Calculated properties

Sr3SnF2 (Cmcm), at 1 GPa / HSE06 hybrid DFT / computed electronic band gap 1.49 eV
monoclinic ordered In0.6Al0.4P0.2Sb0.8 (Cm) / PET-OMat-S+D3(BJ) (machine-learned potential) / wavenumber of the lowest-lying optical phonon at the Brillouin zone centre (negative if imaginary) 33.09 cm-1
trigonal Au2In2Sb (P3m1) / PET-OMAD-S (machine-learned potential) / mean atomic volume 23.7 Å^3/atom
rhombohedral LaNi2O6Ta (R3) / PBEsol+U / computed direct gap Eg,dir 3.508 eV
rhombohedral Na3Te4V (R3m), under 1.5 GPa pressure / BEEF-vdW / mean atomic volume 29.5 Å^3/atom
Co2NiCu2Al5 (Cm), on the lattice of Ru2NiCu2Al5 / HSE06 hybrid DFT / computed electronic band gap 0.00 eV
Rb2VBr5 (I4mm) / DFT (PBEsol) / computed electronic band gap 0.00 eV
MnFe3B4 (Pmm2) / DFT (PBEsol) / electronic density of states near the Fermi level (within about 0.4 eV) 0.701 states/eV per atom / spin polarisation near the Fermi level -36.21 % / largest local magnetic moment (spin contribution) 1.556 μ_B
rhombohedral copper aluminium ditelluride (CuAlTe2) (R3m) / GAM (remark: doubtful: it includes the strain energy of another functional's geometry) / E_f 0.11 eV/atom
tetragonal C2Si3 (I-4m2) / SevenNet-0 (machine-learned potential) (remark: doubtful: it relaxed to a cell whose proportions differ from the given one's by over 8%) / mean atomic volume 11.7 Å^3/atom
monoclinic C6Cl2N2S4 (P2_1/c), ε_biax = -1.2% in the (001) plane / r2SCAN+D3(BJ) / electron band mass 1.44 m_0
SbO2IF8 (P21/c), at 4 GPa / rVV10 (remark: without LO-TO splitting) / top zone-centre optical mode 753 cm-1
Cd3Hg2ZnSe6 (P3m1) / MACE-MPA-0 (machine-learned potential) / E_f -0.50 eV/atom
low-temperature monoclinic BaBiO3 (P21/c), +3% biaxial strain in the (001) plane / DFT (PBEsol) / mean atomic volume 17.0 Å^3/atom [measured: unstrained BaBiO3 (P21/c): volume = 16.36 Å³/atom (diffraction)]
tetragonal Al4Co5Fe (P4/mmm) / DFT (PBEsol) / lattice parameter along the a axis 2.821 Å / cell length c 14.11 Å / density 6.781 g/cm^3 / mean NN distance 2.435 Å / minimum first-shell coordination distance d_min of Al 2.445 Å / maximum distance from Al to its first-shell neighbors 2.466 Å
rhombohedral CrMn3Re2 (R-3m) / RPA@r2SCAN (remark: doubtful: it includes the strain energy of another functional's geometry) / E_f -0.05 eV/atom
calcium titanate-type magnesium aluminium oxide, ε_biax = +2.4% in the (001) plane / HSE06 hybrid DFT / computed electronic band gap 6.60 eV
Hg2CrAl3O8 (R-3m) / PBEsol+U / net magnetic moment μ 0.21 μ_B/atom
rhombohedral Ni3O7Zn (R-3) / DFT (PBEsol) / E_f -0.91 eV/atom
monoclinic C10H4Br2N4S4 (P2_1/c), under 1 GPa pressure / HSE06+D3(BJ) / mean atomic volume 14.0 Å^3/atom [measured: C10H4Br2N4S4 (P21/c) at ambient pressure: volume = 15.41 Å³/atom (296 K, diffraction)]
AgPd2Zn (Fm-3m), started as I4/mmm / r2SCAN meta-GGA / mean atomic volume 15.0 Å^3/atom
tetragonal Fe4MnNiPd2 (P4/mmm) / DFT (PBEsol) / mean atomic volume 12.4 Å^3/atom
tetragonal Al5RuU (P4/mmm) / HSEsol (remark: not the ground state) / electronic density of states near the Fermi level (within about 0.2 eV) 0.435 states/eV per atom / spin polarisation near the Fermi level 17.91 % / largest local magnetic moment (spin contribution) 1.956 μ_B
orthorhombic Au3Ba8Cu3Zn2 (Fmm2), ordered Fmm2 structure with 25% unlike-atom pairs / r2SCAN+SOC (remark: doubtful: it includes the strain energy of another functional's geometry) / E_f -0.34 eV/atom